According to PBE+D3(BJ), silicon substituting for gallium (SiGa) (site 3 of 8) in Ga₄Te₂SeS (space group P3m1) (doped with 12.5% silicon) has a cell parameter a of 3.871 angstrom, a lattice constant c of 32.24 angstrom, a doped-site bond distance d_avg, averaged over the 4 nearest neighbours of 2.589 angstrom and a volume change per atom of -0.945 %.
According to PBEsol, tin substituting for gallium (SnGa) (next to 4 As) in Ga₂PAs (space group R3m) (1 out of 16) has a cell parameter a of 3.959 angstrom, a lattice constant c of 38.71 angstrom, a doped-site bond distance d_avg, averaged over the 4 nearest neighbours of 2.601 angstrom and a volume change per atom of 2.571 %.
At the HSE06 level, cadmium substituting for gallium (CdGa) in beta-GaSe (1 out of 16) shows a calculated largest energy gap near the Fermi level of 1.278 eV and a calculated HOMO-LUMO energy gap ΔEHL of 0.000 eV. In the lab, undoped GaSe (P63/mmc) shows a band gap of 2.0 eV.
At the HSE06@PBE level, the (100) facet of stishovite (SiO₂) (space group P4₂/mnm) (4.2 Å thick film) shows a calculated band gap of 6.51 eV. As measured, bulk SiO2 (P42/mnm) has an optical gap of 8.75 eV (single crystal, 290 K, optical absorption threshold).
At the PBE level, the (10-10) surface of C14 HfAl2 (space group P63/mmc) (13.6 Å film) shows a D(E) averaged from about 0.2 eV below to about 0.2 eV above EF of 0.466 states/eV per atom.
At the LDA level, Ga2TeSe (space group P63mc) shows a hole effective mass (harmonic mean over directions) of 0.127 m_e.
At the WC level, Ge (remark: doubtful: the gap is so narrow that the bands may be crossed or inverted) shows a calculated minimum direct band gap of 0.063 eV.
At the PET-OMat-S (machine-learned potential) level, Cd substituting for Na (site 1 of 2) in Na3PaF8 (space group I4/mmm) (1 in 6) shows a ΔE_sub of 3.12 eV.